Computed values

Pt$_{4}$NbV$_{3}$ (I4/mmm, no. 139) by GGA-PBEsol -> lowest zone-centre optic mode frequency (negative when imaginary) 71.75 cm^-1
SrCaNI (P$\bar{3}$m1, no. 164) by GGA-PBEsol (remark: without LO-TO splitting) -> maximum zone-center phonon frequency (no LO-TO splitting) 438 cm^-1
AcF$_{2}$I (P$\bar{3}$m1, no. 164), -1.6% uniaxial strain along [1-100] by rVV10 -> volume 24.2 Å³/atom
RbAgF$_{5}$ (C2/m, no. 12) by GGA-PBEsol (remark: doubtful: two programs disagree under PBEsol) -> volume 16.5 Å³/atom
MoNiCu (I4mm, no. 107) by AM05 -> heat of formation 0.07 eV per atom
γ′-TiCo$_{3}$, +1.5% biaxial strain in the (001) plane, other dimensions held by MEAM (force field) -> total energy per atom referenced to zero strain 6.796 meV atom⁻¹, mean biaxial stress (tension positive) 5.994 GPa
wurtzite CdS (P63mc), -0.75% uniaxial strain along [1-100] by Stillinger-Weber (force field) -> volume 24.7 Å³/atom [observed: unstrained CdS (P63mc): volume = 25.12 Å³/atom (diffraction)]
Y$_{2}$Ag$_{2}$Se$_{3}$S (Cm, no. 8), at 8 GPa by r²SCAN -> distance from yttrium to the furthest atom in its first coordination sphere 2.819 Å, volumetric strain -13.31 %
BeZn$_{5}$SSe$_{5}$ (Pm, no. 6), at 1.5 GPa by GGA-PBEsol -> volume 20.4 Å³/atom
CdZn$_{7}$S$_{4}$Se$_{4}$ (P3m1, no. 156) by PET-OMat-S (machine-learned potential) -> heat of formation -0.72 eV per atom
Ti$_{2}$RuSi$_{2}$ (C2/m, no. 12) by r²SCAN -> volume 14.7 Å³/atom
Y$_{3}$PdAg$_{2}$ (P4/mmm, no. 123), at 0.5 GPa by r²SCAN -> unit-cell parameter a 3.558 Å, c lattice constant 10.83 Å, density 7.132 g cm⁻³, mean nearest-neighbour (NN) spacing 3.078 Å, minimum first-shell coordination distance d$_{min}$ of Y 3.041 Å, distance from yttrium to the furthest atom in its first coordination sphere 3.708 Å
yttrium orthoniobate (P2/c, no. 13), on the lattice of InNbO4 by r²SCAN -> mean nearest-neighbour (NN) spacing 1.934 Å, mean distance d$_{avg}$ of the 6 nearest atoms from the Y site 2.276 Å
NbV$_{3}$Ni$_{4}$ (I4mm, no. 107) by PET-OMat-S (machine-learned potential) -> volume 12.7 Å³/atom
Cu$_{3}$InAl$_{2}$ (P4/mmm, no. 123) by r²SCAN -> density 6.937 g cm⁻³, mean nearest-neighbour (NN) spacing 2.602 Å, unit-cell parameter a 2.973 Å, c lattice constant 9.736 Å, first-shell ⟨d⟩ at the Cu site 2.780 Å
Ga$_{3}$AlN$_{2}$P$_{2}$ (R3m, no. 160) by GGA-PBEsol -> elastic modulus C$_{33}$ 254.8 GPa, elastic modulus C$_{44}$ 52.40 GPa, Poisson's ratio (Voigt–Reuss–Hill average) 0.291, Vickers hardness H$_{V}$ from an empirical formula 8.107 GPa, polycrystalline longitudinal sound velocity 6.461 km/s, speed of sound (shear waves, polycrystal) 3.506 km/s
Fr$_{5}$CuO$_{2}$Te (P4/mmm, no. 123), -1% biaxial strain in the (110) plane by HSE -> lowest zone-centre optic mode frequency (negative when imaginary) 24.90 cm^-1
V2CrMo2 (I4mm) by HISS -> calculated energy band gap 0.00 eV
NbPd2Al (P4/mmm) by RPA@r2SCAN -> heat of formation -0.62 eV per atom
Ga2B2P3Sb (R3m) by GGA-PBEsol -> elastic modulus C$_{13}$ 43.65 GPa, elastic modulus C$_{33}$ 239.7 GPa, elastic modulus C$_{44}$ 58.95 GPa, Poisson's ratio (Voigt–Reuss–Hill average) 0.222, Vickers hardness H$_{V}$ from an empirical formula 10.34 GPa, polycrystalline longitudinal sound velocity 6.525 km/s
Pd$_{2}$Ni$_{2}$GeSi (P4mm, no. 99) by GGA-PBEsol -> ρλ perpendicular to the c-axis 24.79 10⁻¹⁶ Ω m², ρλ figure of merit for c-axis transport 30.53 10⁻¹⁶ Ω m², Poisson's ratio (Voigt–Reuss–Hill average) 0.344, polycrystalline longitudinal sound velocity 5.562 km/s, speed of sound (shear waves, polycrystal) 2.712 km/s, θ$_{D}$ from elastic constants 387.2 K
pyrite-type germanium(IV) oxide by revM11 -> calculated energy band gap 8.82 eV [observed: GeO2 (rutile, P42/mnm): band gap = 4.68 eV (10 K, optical absorption)]
Ir$_{5}$Pt (Cmmm, no. 65), +2% biaxial strain in the (001) plane by GGA-PBEsol -> density of states within about 0.2 eV of the Fermi energy 1.036 states/eV per atom, total energy per atom referenced to zero strain 20.88 meV atom⁻¹, mean biaxial stress (tension positive) 11.23 GPa
Hf2N2Se (Immm) by MACE-MPA-0+D3(BJ) (machine-learned potential) -> VRH shear modulus G 55.36 GPa, isotropic Young's modulus in the Voigt–Reuss–Hill (VRH) scheme 142.9 GPa, Poisson's ratio (Voigt–Reuss–Hill average) 0.291, polycrystalline longitudinal sound velocity 4.568 km/s, speed of sound (shear waves, polycrystal) 2.481 km/s, θ$_{D}$ from elastic constants 319.7 K
WNbS$_{3}$Te (P3m1, no. 156) by HSE06+D3(BJ) -> heat of formation -0.90 eV per atom
Ti2In (P63/mmc) by PBEsol+SOC -> density of states within about 0.2 eV of the Fermi energy 1.385 states/eV per atom
Ba$_{2}$Ca$_{3}$Bi$_{2}$O$_{2}$ (P$\bar{4}$m2, no. 115) by MACE-MPA-0 (machine-learned potential) -> heat of formation -1.72 eV per atom
dolomite CaMgC$_{2}$O$_{6}$ by GGA-PBEsol -> lowest zone-centre optic mode frequency (negative when imaginary) 151.0 cm^-1, κ$_{l}$,avg (300 K) 6.951 W/(m·K), κ$_{ph}$(300 K) perpendicular to the c axis 7.371 W/(m·K), c-axis lattice thermal conductivity at 300 K 6.110 W/(m·K), average lattice thermal conductivity of the isotopically pure crystal at 300 K 6.994 W/(m·K) [observed: thermal conductivity = 5.1 W/(m K) (polycrystal, 308 K, measured on a machined disk), thermal conductivity = 4.7 W/(m K) (dolomite, single crystal, in the basal plane, 298 K), thermal conductivity = 4.3 W/(m K) (dolomite, single crystal, along c, 298 K)]
Mo$_{3}$Pb (Pm$\bar{3}$n, no. 223) by HSE -> Poisson's ratio (Voigt–Reuss–Hill average) 0.312, polycrystalline longitudinal sound velocity 5.447 km/s, speed of sound (shear waves, polycrystal) 2.846 km/s, θ$_{D}$ from elastic constants 370.2 K
Pt$_{8}$NiPd (P4/m, no. 83), +0.8% biaxial strain in the (001) plane by HSEsol (remark: doubtful) -> total energy per atom referenced to zero strain 1.710 meV atom⁻¹, mean biaxial stress (tension positive) 2.296 GPa
In$_{5}$N$_{2}$PAs$_{2}$ (Cm, no. 8) by GGA-PBEsol -> volume 21.7 Å³/atom
TiWTaC$_{3}$ (Imm2, no. 44) by GGA-PBEsol -> polycrystalline longitudinal sound velocity 7.275 km/s, speed of sound (shear waves, polycrystal) 4.329 km/s, θ$_{D}$ from elastic constants 655.3 K